DFT results

According to RS-DDH, rock-salt BaTe in Fm-3m (-0.75% biaxial strain in the (001) plane) has a computed band gap of 2.52 eV.
At the HSE06 level, OsSi2 in P4/mmm shows an elastic constant C33 of 488.2 GPa, an elastic constant C44 of 79.49 GPa, a Poisson's ratio (Hill average) of 0.273, a longitudinal speed of sound in a polycrystal of 6.203 km/s, a transverse speed of sound in a polycrystal of 3.465 km/s and an elastic Debye temperature of 471.2 K.
According to HISS, Sn3Ge8C in P3m1 has a volume of 23.5 Å³ per atom.
At the PBEsol level, Sr2MnO3 in Immm (+1% uniaxial strain along [010], other dimensions held) shows a density of states within about 0.2 eV of the Fermi level of 0.189 states/eV per atom, a spin polarisation near the Fermi level of -22.08 %, a largest spin moment on one atom of 2.794 μB, an energy relative to the unstrained cell of 1.075 meV/atom and a uniaxial stress, positive in tension of 2.171 GPa.
According to r2SCAN, Ba3Lu4O9 in R32 (+1.8% shear strain between [11-20] and [1-100]) has an energy relative to the unstrained cell of 1.014 meV/atom and a shear stress of 1.118 GPa.
According to r2SCAN, CsRbCaI4 in I4mm has a density of 3.594 g/cm³, a mean distance to the nearest neighbour of 3.264 Å, a lattice constant a of 6.115 Å, a lattice constant c of 18.93 Å and a mean distance from the I site to its first shell of neighbours of 3.078 Å.
At the HISS level, CuAuAg4 in C2/m (remark: doubtful: the cell and its end members may not have kept one structure) shows an energy of mixing from AuAg2 and CuAg2 in the Immm structure of 6.777 meV/atom.
According to HSE06, Hf3C2N in P-3m1 (+1.8% shear strain between [0001] and [1-100]) has a computed band gap of 0.00 eV.
According to r2SCAN, Ru2C in Pnnm has a lattice constant a of 4.760 Å, a lattice constant b of 4.934 Å, a lattice constant c of 2.894 Å, a density of 10.46 g/cm³ and a mean distance to the nearest neighbour of 2.056 Å.
At the PBEsol level, Zr2N2Te in P63/mmc shows a density of states within about 0.2 eV of the Fermi level of 0.121 states/eV per atom, a shear modulus (Hill average) of 66.99 GPa, a Young's modulus (Hill average) of 173.9 GPa, an elastic constant C11 of 238.2 GPa, an elastic constant C12 of 131.3 GPa and an elastic constant C13 of 85.31 GPa.
At the r2SCAN+D3(BJ) level, La4Se3SAt4 in Cm shows a formation energy of -2.15 eV per atom.
According to r2SCAN+D3(BJ), RhPd in I41/amd has a density of states within about 0.2 eV of the Fermi level of 1.605 states/eV per atom and a mean Fermi velocity of 3.187 10⁵ m/s.
At the PBEsol on HSE06 bands + SOC level, InGeAsS in P3m1 shows an electron mobility at 300 K (mean over directions) of 1680 cm²/(V s), an electron mobility at 300 K (in the basal plane) of 1758 cm²/(V s), an electron mobility at 300 K (along c) of 1525 cm²/(V s), a hole mobility at 300 K (mean over directions) of 172.2 cm²/(V s), a hole mobility at 300 K (in the basal plane) of 68.28 cm²/(V s) and a hole mobility at 300 K (along c) of 380.0 cm²/(V s).
According to PBEsol, CdHgZn2S4 in R3m has an elastic constant C13 of 47.63 GPa, an elastic constant C33 of 122.8 GPa, an elastic constant C44 of 20.58 GPa, a Poisson's ratio (Hill average) of 0.346, a longitudinal speed of sound in a polycrystal of 4.261 km/s and a transverse speed of sound in a polycrystal of 2.065 km/s.
According to PET-OMAD-S (machine-learned potential), CdRu2Al3 in P4/mmm has an elastic constant C44 of 83.68 GPa, a Poisson's ratio (Hill average) of 0.275, a longitudinal speed of sound in a polycrystal of 5.715 km/s, a transverse speed of sound in a polycrystal of 3.186 km/s and an elastic Debye temperature of 431.6 K.
According to HISS, HgZnTe2 in I-42d (at 4.5 GPa) has a computed smallest direct gap of 1.683 eV.
According to HSE06, ZrSiN2O in Cc has a computed smallest direct gap of 4.691 eV.
According to HSE06+BSE, BaF2 in P63/mmc has a refractive index at 589 nm with excitons of 1.715. When BaF2 (Fm-3m) is measured, the refractive index is 1.42 (at 10000 nm).
According to LDA, Ta2BP in P63/mmc has a formation energy of -0.90 eV per atom.
At the r2SCAN level, C54 TiSi2 shows a density of states within about 0.2 eV of the Fermi level of 0.344 states/eV per atom, a Drude plasma energy (mean over directions) of 5.303 eV and a resistivity times mean free path, ρλ (mean over directions) of 12.22 10⁻¹⁶ Ω m². In experiments on TiSi2 (Fddd), the plasma energy is 4.2 eV (Drude fit to optical constants).
According to r2SCAN, Zr6PtSi2 in P-62m has a phonon-limited resistivity at 300 K of 77.6 μΩ cm.
At the PBEsol level, NaCa2PO in P4/mmm shows a volume of 18.4 Å³ per atom.
At the r2SCAN level, wolframite InTaO4 in P2/c shows a computed band gap of 4.26 eV.
According to PBEsol, MgTlO6Br in P312 has a volume of 11.6 Å³ per atom.